* wurtzite cadmium sulphide: LDA K_0 76 GPa [experiment: bulk modulus = 62 GPa]
* GeSb2Te4, sheet: PET-MAD-S 1.6 (machine-learned potential) average two-dimensional elastic modulus E_2D 68.40 N/m
* PbSnO2 (space group P4mm), +1.2% biaxial strain in the (001) plane: LDA computed minimum direct band gap 1.635 eV
* AgNaO2 (space group #12): PET-OMat-S (machine-learned potential) wavenumber of the lowest-lying optical phonon at the Brillouin zone centre (negative if imaginary) 117.3 cm⁻¹
* RbMnTe2 (space group I-4m2): SCAN DOS within ~0.2 eV of E_F 0.377 states/eV per atom, average band velocity magnitude at E_F 4.085 10⁵ m/s, spin polarisation in the vicinity of the Fermi level 100 %, maximum spin magnetic moment on a single atom 4.156 Bohr magnetons
* B1 scandium antimonide, +2% uniaxial strain along [001]: LDA wavenumber of the lowest-lying optical phonon at the Brillouin zone centre (negative if imaginary) 202.5 cm⁻¹
* Ba2O6PbZr (space group #225), +1.5% biaxial strain in the (111) plane: GGA-PBE electron effective mass m* 0.37 m₀
* orthorhombic palladium monogermanide, -1% uniaxial strain along [100]: GGA-PBE mean atomic volume 16.5 Å³ per atom [experiment: unstrained PdGe (Pnma): volume = 15.75 Å³/atom (diffraction)]
* γ-indium monoselenide (space group #160): GGA-PBE computed minimum direct band gap 0.273 eV [experiment: smallest direct gap = 1.35 eV (rhombohedral)]
* O6Pb2SnZr (space group #99): LDA formation energy -2.29 eV/atom
* cubic SZO: TASK (remark: doubtful) direction-averaged hole mass m_h (harmonic mean) 1.081 m₀
* ordered WS1.2Se0.8 (space group #8): GFN1-xTB (tight binding) mean atomic volume 17.5 Å³ per atom
* PtNi3SiGe3 (space group Pm), on the lattice of CoNi3SiGe3: r²SCAN computed band gap 0.00 eV
* chromium(III) oxychloride, 2D slab: GGA-PBEsol electron affinity 4.90 eV
* As3K5Sr2 (space group #139): LDA formation energy -0.72 eV/atom
* Rb2SnBrClI4 (space group I4mm): r2SCAN+D3(BJ) (remark: doubtful) direction-averaged hole mass m_h (harmonic mean) 0.791 m₀
* GeBi2S2Te2 (space group Imm2), at 6 GPa: PET-OMAD-S (machine-learned potential) mean atomic volume 25.7 Å³ per atom
* germanium selenide, 2D slab, -3% biaxial strain in its plane: GGA-PBE computed minimum direct band gap 0.968 eV
* CTaTi (space group #156), on the lattice of TiMoC: optB88-vdW computed band gap 0.00 eV
* HfTa3Si4 (space group Pmma): MACE-MPA-0 (machine-learned potential) mean atomic volume 16.0 Å³ per atom
* fluorite O2Pr (space group #225), at 8 GPa: PET-OMat-S (machine-learned potential) (remark: without LO-TO splitting) highest optical phonon frequency at Γ 410 cm⁻¹
* AlCd3GaO8Sn (space group #8), +2% biaxial strain in the (010) plane, other dimensions held: SCAN computed minimum direct band gap 0.857 eV
* Al2Co2Ti (space group #139), +1% biaxial strain in the (001) plane: EAM (force field) mean atomic volume 14.4 Å³ per atom
* AuBe (space group #198): LDA K_0 178 GPa
* CuMg2 (space group #180), -1% uniaxial strain along [1-100]: EAM (force field) (remark: doubtful: it relaxed to a cell whose proportions differ from the given one's by over 8%) mean atomic volume 19.5 Å³ per atom [experiment: unstrained CuMg2 (Fddd): volume = 18.22 Å³/atom (diffraction)]
* O4Sr3Zn (space group #221): MACE-MPA-0+D3(BJ) (machine-learned potential) formation energy -2.47 eV/atom
* BaH6Pb (space group #166), at 8 GPa: WC mean atomic volume 11.1 Å³ per atom
* AuBiK2 (space group #216): GGA-PBE formation energy -0.22 eV/atom
* Li2CrF6 (space group P42/mnm): MACE-MPA-0 (machine-learned potential) wavenumber of the lowest-lying optical phonon at the Brillouin zone centre (negative if imaginary) 84.44 cm⁻¹
* famatinite-type Ga0.75Al0.25As: rev-vdW-DF2 computed band gap 0.66 eV [experiment: Ga0.75Al0.25As (alloy, F-43m): band gap = 1.81 eV (film, 300 K, direct, reflectivity)]
* SnGeSi (space group Cm), +2.4% biaxial strain in the (100) plane, other dimensions held: GGA-PBE DOS within ~0.4 eV of E_F 0.140 states/eV per atom, strain energy 11.17 meV atom⁻¹, mean in-plane normal stress in the tension-positive convention 2.805 GPa
* ordered Si0.5Ge2.5N4 (space group #6), -3% biaxial strain in the (001) plane: GGA-PBEsol mean atomic volume 11.6 Å³ per atom